CuPS3 (P42/mnm)
functional: r2SCAN
calculated band gap: 1.41 eV
experimental value: band gap = 2.2 eV (298 K, UV-vis diffuse reflectance)

beta-Ge3N4 (P63/m), point defect Al(Ge)
functional: r²SCAN with HSE06 band edges
remark: further charges may be stable
number of unpaired spins in charge state 0: 1
number of unpaired spins in charge state -1: 0.00

Sr2Cu3O4Br2 (I4/mmm), (103) facet, terminated by a half-occupied layer of Cu, with O2Br beneath, from the bulk band edges
functional: HSE06
ionisation energy: 5.51 eV

La3AlO6 (Cmc21), O vacancy, site 8b at 0.16 0.01 0.27
functional: r²SCAN with HSE06 band edges
zero-phonon line energy E_ZPL for capture of a hole by the defect with charge +1: 3.43 eV
relaxation energy for hole capture in charge state +1: 0.90 eV
mean phonon energy ħω for hole capture at q = +1: 45 meV
lower-bound Huang-Rhys factor for capture of a hole by the defect with charge +1: 20.2
classical hole capture barrier from the configuration coordinate diagram (initial charge +1): 1.78 eV
photoluminescence peak energy for radiative recombination of a valence-band hole with the defect in charge state +1: 2.53 eV

ZnTe (F-43m), V(Zn)-N(Te) associate
functional: HSE06
remark: N_Te–v_Zn(+2) can rearrange into a lower defect; the host may rearrange around N_Te–v_Zn(+2); N_Te–v_Zn can rearrange into a lower defect
complex binding energy (positive means attraction) for (N(Te)–V(Zn))⁺² formed from N(Te)⁻¹ + V(Zn)⁰ + 3 h⁺: 0.63 eV

Ti3O3N2 (Cmcm), (010) surface, ending in 2 O over 2 Ti, from the bulk band edges
functional: HSE06
electron affinity (EA): 4.47 eV

CaCo2Si2 (I4/mmm), (103) surface, ending in Co over Si
functional: r2SCAN
direction-averaged surface stress (tensile positive): -0.5 N/m

C (Fd-3m), point defect Mg(C)
functional: HSE06
(+1/0) thermodynamic transition level above the valence band edge: 1.32 eV
(+1/0) thermodynamic transition level below the conduction band edge: 3.99 eV
(0/-1) thermodynamic transition level above the valence band edge: 2.10 eV
(0/-1) thermodynamic transition level below the conduction band edge: 3.20 eV
(-1/-2) thermodynamic transition level above the valence band edge: 2.92 eV
(-1/-2) thermodynamic transition level below the conduction band edge: 2.38 eV

Na2Li(NH2)3 (P42/m), point defect Mg(Li)
functional: HSE06
(+1/0) thermodynamic transition level above the valence band edge: 3.96 eV
(+1/0) thermodynamic transition level below the conduction band edge: 0.03 eV

W2MoSe6 (P-6m2), Ni on W's site
functional: r²SCAN+rVV10 with HSE06 band edges
(-1/-2) thermodynamic transition level above the valence band edge: 1.16 eV
(-1/-2) thermodynamic transition level below the conduction band edge: 0.37 eV

BaSixGe1−xO3 (x = 0.125) (P212121), substitutionally disordered alloy
functional: r2SCAN
mixing enthalpy ΔH_mix: 1.2 meV per atom
regular solution parameter Ω: 0.055 eV per shared site
calculated density: 4.94 g/cm³
departure of the cell volume from Vegard's law (positive if larger): 0.0 %

Dy3InS6 (Pnnm), (100) facet, S-terminated, with a half-occupied layer of Dy, DyS and 2 S beneath, from the bulk band edges
functional: r2SCAN
remark: 4f levels left out
electron affinity (EA): 4.55 eV

chalcopyrite MgGeAs2, point defect As(Ge)
functional: HSE06
(+1/0) thermodynamic transition level above the valence band edge: 1.14 eV
(+1/0) thermodynamic transition level below the conduction band edge: 0.39 eV
(0/-1) thermodynamic transition level above the valence band edge: 1.48 eV
(0/-1) thermodynamic transition level below the conduction band edge: 0.05 eV

monoclinic HfO2, Li(i)-Zr(Hf) associate
functional: PBE0
complex binding energy (positive means attraction) for (Zr(Hf)–Li(i))⁺¹ formed from Zr(Hf)⁰ + Li(i)⁺¹: 0.01 eV

thiospinel CuIr2S4 (Fd-3m), (111) surface, ending in Ir over Cu
functional: r2SCAN
WF: 4.37 eV

wurtzite-stannite Cu2CdSiS4, point defect Mg(Cu)
functional: r²SCAN with HSE06 band edges
remark: further charges may be stable
(+1/0) thermodynamic transition level above the valence band edge: 2.29 eV
(+1/0) thermodynamic transition level below the conduction band edge: 0.04 eV

R-Nb2O5 (C2/m), (001) surface, ending in O over Nb
functional: r2SCAN
surface energy: 0.63 J m-2

SrBi2O4 (C2/m)
functional: r²SCAN+rVV10
mean atomic volume: 17.8 Å^3/atom

Ba2LaNbO6 (C2/m), point defect K(Ba)
functional: HSE06
(+1/-1) thermodynamic transition level above the valence band edge: 1.03 eV
(+1/-1) thermodynamic transition level below the conduction band edge: 3.55 eV

ordered ZnTe0.25Se0.75 (P-43m), point defect V(Zn), defect formation energy minimized over growth conditions
functional: r²SCAN+rVV10 with HSE06 band edges
remark: further charges may be stable
energy of formation for net charge +4 with the electron chemical potential at the VBM: 3.09 eV
energy of formation for net charge +3 with the electron chemical potential at the VBM: 2.46 eV
energy of formation for net charge 0 with the electron chemical potential at the VBM: 2.37 eV
energy of formation for net charge -1 with the electron chemical potential at the VBM: 2.49 eV
energy of formation for net charge -2 with the electron chemical potential at the VBM: 3.42 eV

ordered Ga0.75Al0.25N (Pm), point defect Co(Ga), 1b (0.0, 0.5, 0.5)
functional: r²SCAN with HSE06 band edges
number of unpaired spins in charge state +2: 0.00
number of unpaired spins in charge state +1: 5
number of unpaired spins in charge state 0: 4
number of unpaired spins in charge state -1: 3

LaCuOSe (P4/nmm), neutral point defect V(La), La-rich regime
functional: r2SCAN
defect formation enthalpy ΔHf: 8.41 eV

BaS3 (P-421m), N on S's site, site 4e at 0.18 0.68 0.48, in the growth that favours it most
functional: r²SCAN+rVV10 with HSE06 band edges
energy of formation for net charge +1 with the electron chemical potential at the VBM: 2.40 eV
energy of formation for net charge 0 with the electron chemical potential at the VBM: 2.90 eV
energy of formation for net charge -1 with the electron chemical potential at the VBM: 4.63 eV

Mn3Co20B6 (Fm-3m), (111) facet, MnCo6-terminated, with Co beneath and, on the other side, Co-terminated, with Mn beneath
functional: r2SCAN
average surface energy: 2.42 J m-2
mean direction-averaged surface stress (tensile positive): 1.9 N/m